2H-AlP | LDA | bulk modulus: 90 GPa; vs lab value: AlP (F-43m): bulk modulus 95 GPa
LaNbInC in P6₃mc, #186 | SevenNet-0 (machine-learned potential) (remark: without LO-TO splitting) | top zone-centre optical mode: 474 cm⁻¹
Ga2AsP in Cm, -1% uniaxial strain along [001] | HSE06@PBE | calculated minimum vertical band gap: 1.662 eV; vs lab value: GaP0.5As0.5 (alloy, F-43m): smallest direct gap 2.04 eV (polycrystal, 1e+17 carriers per cm³, 300 K, electroreflectance)
TiAs in Fm3̄m, #225, -3% isotropic strain within the (001) plane | optB88-vdW | average DOS within approximately ±0.2 eV of the Fermi level: 0.771 states/eV per atom | Fermi-surface average of vF: 4.385 10⁵ m/s | strain energy: 32.37 meV/atom | avg. in-plane stress (+ = tension): -10.70 GPa
RbGeI3 in Pm-3m | r2SCAN+D3(BJ) | V/N: 40.8 Å^3/atom; vs lab value: volume 43.07 Å³/atom (diffraction)
Li₃FeN₂ in Ibam, #72, [010] axis strained by +2.4%, remaining dimensions unchanged | PBEsol | magnetization M: 0.14 μ_B/atom
Na₂FeO₃ in Cmc2₁, #36, +1% isotropic strain within the (001) plane | PBEsol | maximum spin magnetic moment on a single atom: 2.607 μ_B | strain energy: 0.708 meV/atom | avg. in-plane stress (+ = tension): 0.921 GPa
CsCl-type RuSi in Pm3̄m, #221 | r2SCAN | lattice parameter a: 2.915 Å | density ρ: 8.658 g/cm^3 | mean NN distance: 2.525 Å; vs lab value: a = 2.913 Å (powder), density 8.5 g/cm³ (β, B2)
InGaBiBr in P6₃mc, #186 | vdW-DF-cx | V/N: 34.0 Å^3/atom
HfNb3N4 in Imm2, +2% biaxial strain in the (100) plane | PBEsol | average DOS within approximately ±0.2 eV of the Fermi level: 0.348 states/eV per atom | strain energy: 16.80 meV/atom | avg. in-plane stress (+ = tension): 12.45 GPa
SnS₂ in Fd3̄m, #227 | PBE+D3(BJ) | V/N: 23.1 Å^3/atom
YAlO₃ in R3, #146 | PBEsol | density ρ: 4.763 g/cm^3 | mean NN distance: 1.985 Å | lattice parameter a: 5.384 Å | unit cell dimension c: 13.66 Å | average distance from the Y site to its first coordination shell: 2.209 Å; vs lab value: YAlO3 (orthorhombic, Pnma): density 5.35 g/cm³ (single crystal, undoped)